Simulation summary

When a (1 1 0)-oriented B2 LiAg surface (6.7 Å thick layer) is calculated with r2SCAN, the work function φ is 3.6 eV.
When a (1 1 0)-oriented half-Heusler YNiBi surface (space group F-43m, no. 216) (6.8 Å thick layer) is calculated with r2SCAN (remark: doubtful), the work function φ is 3.6 eV.
When a (1 0 0)-oriented Sn6Ge3PbSi2 surface (space group C2, no. 5) (13.3 Å thick layer) is calculated with RPBE, the work function φ is 4.3 eV.
We ran rev-vdW-DF2 on a two-dimensional structure of WMo3SeTe7 (space group Pm, no. 6) (1L) and found that its work function φ is 4.4 eV.
When a (10-11)-oriented Au2In3Sn surface (space group R-3m, no. 166) (12.0 Å thick layer) is calculated with PBEsol, the work function φ is 4.2 eV.
When a two-dimensional structure of 1T-TaS2 (space group P-3m1, no. 164) (1L) is calculated with r2SCAN+rVV10, the work function φ is 5.1 eV. In experiments on TaS2 (P-3m1), the work function is 5.2 eV.
When a two-dimensional structure of NbCoTe2 (space group P21/c, no. 14) (2L) is calculated with PBE, the work function φ is 4.4 eV.
We ran LDA on a (0 1 0)-oriented FeNiB2 surface (space group Pmn21, no. 31) (10.2 Å thick layer) (remark: doubtful) and found that its work function φ is 4.5 eV.
When the (110) surface of CoNiCdGe (space group P4mm) (4.0 Å film) is calculated with LDA, the work function φ is 4.6 eV.
We ran PBE on a (0 0 1)-oriented CoPdSi2 surface (space group P21, no. 4) (9.3 Å thick layer) and found that its work function φ is 4.7 eV.
When a (0 0 1)-oriented C54-TiSi2 surface (4.2 Å thick layer) is calculated with PW91, the work function φ is 4.0 eV. When TiSi2 (Fddd) is measured, the work function is 4 eV (approximate mid-value of reported values).
We ran PBEsol on the (111) surface of Au (space group Fm-3m) (7.1 Å film) and found that its work function φ is 5.3 eV. As measured, it has a work function of 5.3 eV (single crystal, (111) face).
When a (1 0 0)-oriented GaAl surface (space group C2/m, no. 12) (18.9 Å thick layer) is calculated with PBEsol, the work function φ is 4.2 eV.
We ran r2SCAN on a (0 0 1)-oriented rock-salt HfN surface (9.1 Å thick layer) and found that its work function φ is 2.2 eV. Experiment gives HfN (Fm-3m) a work function of 3.7 eV.
We ran PBE on a (1 1 0)-oriented NbC surface (space group F-43m, no. 216) (3.4 Å thick layer) and found that its work function φ is 4.2 eV. When NbC (Fm-3m) is measured, the work function is 4.02 eV (298 K).
When the neutral F vacancy (V_F) (site 1 of 3) in a sheet of CaFCl (36-atom simulation cell) is calculated with PBE (remark: doubtful), the work function φ is 2.7 eV.
When a (11-20)-oriented InAuPdSn surface (space group P3m1, no. 156) (6.3 Å thick layer) is calculated with PBEsol, the work function φ is 4.5 eV.
When the (010) surface of orthorhombic PtSi (space group Pnma) (9.0 Å film) is calculated with r2SCAN+rVV10, the work function φ is 5.1 eV. In experiments on PtSi (Pnma), the work function is 5.4 eV (approximate mid-value of reported values).
We ran PBE on a (1 1 1)-oriented L12 Au3Cu surface (9.2 Å thick layer) and found that its work function φ is 5.1 eV.
When a (1 0 0)-oriented monoclinic TiO surface (12.3 Å thick layer) is calculated with WC, the work function φ is 2.6 eV. Experimentally, TiO (phase not stated) has a work function of 4.7 eV (photoemission spectroscopy).
We ran PBE on a (10-10)-oriented SnGe surface (space group P63/mmc, no. 194) (14.2 Å thick layer) and found that its work function φ is 4.3 eV.
When a (1 0 1)-oriented CuO surface (space group P42/mmc, no. 131) (5.1 Å thick layer) is calculated with PBEsol, the work function φ is 5.7 eV. In experiments on CuO (C2/c), the work function is 5.34 eV (photoelectric threshold of semiconductor, surface possibly not fully clean).
When a (1 1 0)-oriented Zr2CN surface (space group P4/mmm, no. 123) (9.2 Å thick layer) is calculated with PBE, the work function φ is 2.9 eV.
When a (010)-oriented film of W2GeSi3 (~12 Å thick ({110} of the parent tetragonal lattice), outermost Ge replaced by Hf) is calculated with PBEsol, the work function φ is 4.2 eV.